Calculated properties

crystal & space group & case & measured & theory & remark & result \\
\hline
VWO₅ & #15 & - & - & r²SCAN & - & density of states within about 0.4 eV of the Fermi level 0.384 states/eV per atom \\
CsCNSe & Pnma & (010) surface, 15.9 Å film & - & PET-MAD-S 1.6 (machine-learned potential) & - & surface energy 0.1 J/m² \\
(112̄0) CaMg₂PBi surface & #156 & t_film = 8.9 Å & - & HISS & - & calculated smallest direct gap 1.609 eV \\
tetragonal WO3 & P4/ncc & Au substituting for W, 1 in 8 & - & HSE06 & doubtful: the run may have ended in a false, metastable or unconverged electronic or spin state & substitution energy 13.9 eV \\
YGaO3 & R-3c & - & - & SevenNet-0 (machine-learned potential) & - & formation energy -2.7 eV per atom \\
murdochite-type Mg₆MnO₈ & - & Na replacing Mg, 4.17% Na-doped & - & r²SCAN & - & net spin moment of the cell 11 μB; largest spin moment on one atom 2.665 μB \\
SnPb & #119 & - & - & r²SCAN & - & density 9.003 g/cm³; mean distance to the nearest neighbour 3.153 Å; mean distance from Sn to its 6 nearest neighbours 3.181 Å; mean distance from Pb to its 6 nearest neighbours 3.181 Å \\
ScPdAg & I4mm & Co substituting for Pd, 1 in 9 & - & PBEsol & - & substitution energy 1.8 eV \\
alpha-GeSe & #62 & Rh replacing Ge, 1/16 substitution & - & HSEsol & - & calculated gap between filled and empty levels 0.702 eV; net spin moment of the cell 1 μB; largest spin moment on one atom 0.560 μB \\
ThCr2Si2-type BaRu2As2 & I4/mmm & (101) surface, 11.8 Å film & - & r²SCAN & - & density of states within about 0.2 eV of the Fermi level 0.568 states/eV per atom \\
Rb₂Sb₂Al₂O₇ & #164 & - & - & HSEsol & - & calculated smallest direct gap 4.716 eV \\
ZrGe₂ & #180 & - & ZrGe2 (Cmcm): volume = 17.78 Å³/atom (diffraction) & r²SCAN & - & volume 18 Å³ per atom \\
(100) SrBe₂N₂ surface & #140 & t_film = 5.6 Å & - & PBEsol & - & electron affinity 3.0 eV \\
(100) IrCo₂Pt surface & #129 & t_film = 7.4 Å & - & r²SCAN & doubtful: it includes the strain energy of another functional's geometry & surface energy 2.3 J/m² \\
(100) CaMgGe surface & #129 & t_film = 13.1 Å & - & HSE12s & - & ionization potential 3.4 eV \\
Hf4ZrS4Se6 & - & sheet & - & vdW-DF-cx & - & electron affinity 5.2 eV \\
MgV2O6 & C2/m & Nb substituting for V, 1 in 12 & - & HSE06 & doubtful: a label or description may not fit the structure that was computed & calculated widest gap near the Fermi level 4.177 eV; calculated gap between filled and empty levels 4.177 eV \\
Cd3ZnSe2Te2 & R3m & neutral Se vacancy (site 1 of 2), 32-atom cell, from the pure elements & - & HSE06 & doubtful: it includes the strain energy of another functional's geometry & formation energy 3.3 eV \\
MgLa₄Co & #216 & Ir replacing Co, 1/4 substitution & - & PBEsol & - & density of states within about 0.4 eV of the Fermi level 1.113 states/eV per atom \\
(010) CoCrP₂ surface & #11 & t_film = 10.7 Å & - & MS-B86bl & - & net magnetic moment 0.3 μB per atom \\
CaWO4 & I41/amd & (100) surface, 11.0 Å film & - & MACE-MPA-0 (machine-learned potential) & - & surface energy 0.4 J/m² \\
(101̄0) La₃RhAl₃Sn₂ surface & #189 & t_film = 19.3 Å & - & optPBE-vdW & - & density of states within about 0.2 eV of the Fermi level 0.525 states/eV per atom \\
ordered In₀.₂Ga₀.₈As & #119 & neutral As vacancy (site 3 of 3), 30 atoms per supercell & - & r²SCAN & - & mean outward shift of the defect site's first shell of neighbours -0.065 Å; largest shift of a host atom 0.578 Å \\
(101̄0) NiAs-type AlP surface & #194 & t_film = 18.6 Å & - & MGGAC & - & work function 6.3 eV \\
YLuAu6 & Pmm2 & - & - & AM05 & doubtful: it includes the strain energy of another functional's geometry & energy of mixing from YAu3 and LuAu3 in the Pmmn structure 1.055 meV/atom \\
PbZnTe₂ & #160 & 2D sheet, 1-layer-thick film & - & N12 & doubtful & ionization potential 5.2 eV \\
SnSbTe₃ & #11 & - & - & optPBE-vdW & - & density of states within about 0.2 eV of the Fermi level 0.482 states/eV per atom \\
(100) Cs₂AgAuCl₂Br₄ surface & #139 & t_film = 3.8 Å & - & HSE06 & - & mean distance to the nearest neighbour 2.662 Å; distance between the film's outermost nuclei 3.463 Å; shortest distance between two atoms 2.321 Å \\
Cu2HgGeTeS3 & Cm & - & - & HSE12 & doubtful: it includes the strain energy of another functional's geometry & energy of mixing from Cu2HgGeS4 and Cu2HgGeTe4 in the I-42m structure 28.91 meV/atom \\
TiPtSi & #62 & neutral antisite Si on the Pt sublattice, 24 atoms per supercell & - & rMS-RPBEl & - & calculated gap between filled and empty levels 0.000 eV \\
ScZrCu₄Ga₂ & #187 & - & - & PET-MAD-S 1.6 (machine-learned potential) & - & elastic constant C44 58.68 GPa; Poisson's ratio (Hill average) 0.287; longitudinal speed of sound in a polycrystal 5.113 km/s; transverse speed of sound in a polycrystal 2.796 km/s; elastic Debye temperature 375.4 K \\
CuGa₅Te₈ & #5 & Se replacing Te (site 1 of 4), 1/24 substitution & - & PBE0 & - & calculated widest gap near the Fermi level 1.429 eV; calculated gap between filled and empty levels 1.429 eV \\